Simulation summary

LiMnAsO4 (Pnma) by DFT (PBE) (remark: not the ground state) -> mean atomic volume 12 Å³ per atom
Mn2V2O7 (C2/m, monoclinic), neutral Mn vacancy (Vac_Mn), cell size N_atoms = 33 by DFT (PBEsol) -> avg. 1NN radial relaxation around the defect (+ outward, − inward) 0.358 Å, greatest distance moved by any host atom 0.644 Å
Mg4AlIn3P4O20 (P1, triclinic) by DFT (PBEsol) -> maximum phonon frequency at Γ (simulation cell) 1086 1/cm
PtS2 (P-3m1, trigonal), nanosheet, thickness 1 layer by DFT (PBE) -> CBM depth below vacuum 4.5 eV
Mg4TeSe3 (R3m), (11-20) surface, 4.3 Å film by DFT (PBEsol) -> CBM depth below vacuum 3.0 eV
CrFeN2 (P3m1, trigonal) by SevenNet-0 (machine-learned potential) (remark: doubtful: it relaxed to a cell whose proportions differ from the given one's by over 8%) -> elastic stiffness constant C44 19.06 GPa, νH 0.432
CaSO4 (F-43m), (110) surface, 9.0 Å film by MACE-MPA-0 (machine-learned potential) -> E_surf 0.4 J/m²
WMoS4 (R3m, rhombohedral) by PBE+D3(BJ) -> a 3.155 Å, cell length c 36.07 Å
Mg4Se3S (Pm-3m, cubic) by HSE06 hybrid DFT -> calculated max. energy gap near EF 2.758 eV, calculated electronic gap between occupied and empty levels 2.758 eV
Mg5ZnO6 (Cmmm, orthorhombic), (010) slab, d_slab = 6.3 Å by r2SCAN meta-GGA -> E_surf 1.1 J/m²
ZnHgSeTe (Pmm2, orthorhombic) by DFT (PBE) -> a 4.345 Å, cell length b 4.397 Å, cell length c 6.238 Å
SnGeSSe (Pmn21, orthorhombic) by rev-vdW-DF2 -> heat of formation -0.4 eV atom⁻¹
TiMoSi4 (F222), (110) surface, 8.2 Å film by DFT (PBEsol) -> calculated electronic band gap 0.0 eV
Si2GeC (P-4m2) by DFT (PBEsol) -> mean atomic volume 15 Å³ per atom
Ta2NbN3 (Amm2, orthorhombic) by DFT (PBEsol) -> θD from elastic constants 655.9 K
CoNiCu4 (R-3m, rhombohedral), neutral Co-on-Ni antisite (Co_Ni), cell size N_atoms = 24 by DFT (PBEsol) -> avg. 1NN radial relaxation around the defect (+ outward, − inward) 0.003 Å, greatest distance moved by any host atom 0.004 Å
HfTiMo2Si4 (C2/m), (100) surface, 12.5 Å film by r2SCAN meta-GGA -> E_surf 2.2 J/m²
3R-MoSe2 (R3m, rhombohedral), nanosheet, 3-layer by PBE+D3(BJ) -> hole effective mass (harmonic mean over directions) 0.940 mₑ
GeSi14C (P3m1), As substituting for Ge, 1 in 4 by DFT (PBEsol) -> density of electronic states g(E) within roughly 0.4 eV on either side of the Fermi level 0.101 states/eV per atom
Pb2HfZrO6 (R3m, rhombohedral) by DFT (PBEsol) -> electron effective mass m* 0.35 mₑ
GaAlN2 (P3m1, trigonal), (11-20) slab, d_slab = 4.7 Å by DFT (PBEsol) -> CBM depth below vacuum 3.9 eV
Sn2ZnO3 (P21/m, monoclinic), nanosheet, 2-layer by PBE+D3(BJ) -> valence band maximum below the vacuum level 4.9 eV
BAs (P63/mmc, hexagonal), nanosheet, thickness 1 layer by DFT-LDA -> calculated minimum direct energy gap 0.752 eV [experimental value: bulk BAs (zinc blende, F-43m): smallest direct gap 4.12 eV (300 K, spectroscopic ellipsometry)]
Co2NiSi6 (I4/mmm), (100) surface, 7.5 Å film by SevenNet-l3i5 (machine-learned potential) -> E_surf 1.5 J/m²